First-principles data

CuCr₂S₄ (space group #227); SevenNet-0 (machine-learned potential); volume 17.1 Å^3/atom; vs experiment: volume = 16.86 Å³/atom (diffraction)
Li₂Mg (space group #63), neutral Li on the Mg site, calculated in a cell of 36 atoms; DFT (r2SCAN); mean radial shift ⟨Δr⟩ of the defect's first neighbours (negative if inward) 0.004 Å; maximum host-atom displacement 0.066 Å